Simulation summary

cubic Ba2ZnOsO6 (Fm-3m), under 3 GPa
functional: PBEsol
atomic volume: 12.7 A^3/atom

monoclinic ordered TiSi0.5Ge0.5 (C2/m), -3.6% (010) biaxial strain, out-of-plane dimension fixed
functional: MACE-MPA-0 (machine-learned potential)
strain energy Es: 42.05 meV atom⁻¹
average in-plane stress (tensile positive): -13.20 GPa

Ba2ZrSnS6 (P4/mmm)
functional: PBEsol
E_form: -1.44 eV/atom

orthorhombic boron nitride (Fmm2), (010) biaxial strain, ε = +2.4%
functional: LDA
atomic volume: 9.0 A^3/atom
measured: unstrained BN (F-43m): volume 5.91 Å³/atom (diffraction)